First-principles data

Task: estimate the r2SCAN result for carbon replacing nitrogen in Ga$_{2}$V$_{3}$N (P4$_{1}$32) (1 of 4 replaced).
Answer: a 6.569 Å, average distance from the dopant site to its 6 nearest neighbors 2.069 Å and volume change per atom 0.526 %

Q: What does r2SCAN give for Sc$_{7}$Y$_{3}$ (C2/m)?
A: The a is 17.27 Å, the lattice constant b is 4.787 Å, the c is 6.761 Å, the mass density is 3.531 g/cc, the nearest-neighbor distance averaged over all atoms is 3.339 Å and the β (conventional cell) is 102.0 deg.

Task: estimate the PBEsol result for CuAgF$_{3}$ (Pnma).
Answer: a 5.542 Å, lattice constant b 7.886 Å, c 5.523 Å, mass density 6.284 g/cc and nearest-neighbor distance averaged over all atoms 2.085 Å

Task: estimate the r2SCAN result for Mn substituting for Ni in Ba2NiBiO6 (Fm-3m) (1 in 4).
Answer: a 8.181 Å, average distance from the dopant site to its 6 nearest neighbors 1.929 Å and volume change per atom 0.524 %

Q: What does r2SCAN+D3(BJ) give for arsenic replacing selenium (site 3 of 3) in PtTaSSe$_{3}$ (P3m1) (1 of 12 replaced)?
A: The a is 3.553 Å, the c is 11.74 Å, the average distance from the dopant site to its 3 nearest neighbors is 2.470 Å and the volume change per atom is -1.025 %.

Task: estimate the HSE06 result for nitrogen replacing oxygen (site 5 of 5) in TiZrMgO$_{5}$ (Cmc2$_{1}$) (N doping level: 10%).
Answer: a 3.831 Å, lattice constant b 10.10 Å, c 10.33 Å, average distance from the dopant site to its 3 nearest neighbors 2.166 Å and volume change per atom 1.511 %

Task: estimate the HSE06 result for scheelite-type CrSrO$_{4}$.
Answer: a 5.195 Å, c 12.39 Å, mass density 4.043 g/cc, nearest-neighbor distance averaged over all atoms 1.795 Å and minimum interatomic distance 1.628 Å
When CrSrO4 (monoclinic, P21/c) is measured, the density is 3.895 g/cm³ (288 K).

Q: What does r2SCAN give for Pd$_{3}$Cr (Fmmm)?
A: The a is 5.491 Å, the lattice constant b is 5.503 Å and the c is 15.62 Å.

Task: estimate the HSE06 result for CsI2F (P4/mmm).
Answer: a 4.482 Å, c 7.939 Å, mass density 4.225 g/cc, nearest-neighbor distance averaged over all atoms 2.750 Å and average distance between I and its 2 nearest neighbours 2.664 Å

Q: What does r2SCAN give for BiAuK$_{2}$ (Cmcm)?
A: The a is 10.71 Å, the lattice constant b is 7.884 Å and the c is 6.727 Å.
In the lab, it shows a = 10.632 Å (single crystal, single-crystal X-ray diffraction, on the paper's own axes).

Q: What does r2SCAN give for gallium replacing silicon in AlSc$_{2}$Si$_{2}$ (C2/m) (1 of 12 replaced)?
A: The a is 6.769 Å, the lattice constant b is 8.106 Å, the c is 3.950 Å, the average distance from the dopant site to its 9 nearest neighbors is 2.739 Å and the volume change per atom is 0.627 %.

Q: What does r2SCAN give for SnAuMg$_{4}$ (R$\bar{3}$m)?
A: The a is 4.649 Å and the c is 22.86 Å.

Q: What does r2SCAN give for Te substituting for I (site 1 of 2) in CsRb2YI6 (R3) (1 in 18)?
A: The a is 8.997 Å, the c is 23.25 Å, the average nearest-neighbor distance at the doped site is 3.024 Å and the volume change per atom is 0.188 %.

Task: estimate the r2SCAN+D3(BJ) result for ZrPtS2Se2 (P-3m1).
Answer: a 3.684 Å and c 11.40 Å

Q: What does r2SCAN give for antimony replacing tellurium in a sheet of Pt$_{3}$TeSe$_{5}$ (1 of 4 replaced)?
A: The a is 6.481 Å, the geometric thickness (center to center of the outermost atoms) is 2.841 Å, the average distance from the dopant site to its 3 nearest neighbors is 2.646 Å and the change in the in-plane area per atom is -0.355 %.

Q: What does r2SCAN give for L12 Co$_{3}$Ti (Pm$\bar{3}$m) (remark: doubtful)?
A: The a is 3.588 Å.
In the lab, it shows a = 3.571 Å (diffraction).

Q: What does r2SCAN give for Hg$_{4}$Cd$_{2}$Se$_{3}$Te$_{3}$ (Cm)?
A: The a is 7.780 Å, the lattice constant b is 13.54 Å and the c is 7.788 Å.

Task: estimate the PBEsol result for palladium replacing copper in Al$_{8}$Cu$_{4}$Dy (C2/m) (1 of 8 replaced).
Answer: a 10.14 Å, lattice constant b 8.736 Å, c 5.126 Å, average distance from the dopant site to its 10 nearest neighbors 2.620 Å and volume change per atom 0.815 %

Q: What does r2SCAN give for P substituting for Se in Sc2SeS (P63/mmc) (1 in 8)?
A: The a is 3.717 Å, the c is 12.60 Å, the average distance from the dopant site to its 6 nearest neighbors is 2.672 Å and the volume change per atom is -0.383 %.

Q: What does r2SCAN give for TaTiSb (I4/mmm)?
A: The a is 4.035 Å, the c is 14.33 Å, the mass density is 9.982 g/cc, the nearest-neighbor distance averaged over all atoms is 2.813 Å and the minimum interatomic distance is 2.793 Å.

Q: What does r2SCAN give for ZrSnCl$_{6}$ (R$\bar{3}$)?
A: The a is 6.542 Å and the c is 18.16 Å.

Q: What does HSE06 give for CaBa$_{2}$S$_{3}$ (Immm)?
A: The a is 4.338 Å, the lattice constant b is 6.237 Å, the c is 13.15 Å, the mass density is 3.837 g/cc, the nearest-neighbor distance averaged over all atoms is 3.014 Å and the minimum interatomic distance is 2.937 Å.

Q: What does r2SCAN give for tin replacing silicon in Al$_{4}$Pd$_{2}$LaSi (P4/nmm) (1 of 4 replaced)?
A: The a is 6.022 Å, the c is 8.325 Å, the average distance from the dopant site to its 5 nearest neighbors is 2.762 Å and the volume change per atom is 1.982 %.

Task: estimate the r2SCAN+rVV10 result for potassium replacing molybdenum in 2H-MoTe$_{2}$ (P6$_{3}$/mmc) (1 of 8 replaced).
Answer: a 3.551 Å, c 15.05 Å, average distance from the dopant site to its 6 nearest neighbors 3.145 Å and volume change per atom 6.629 %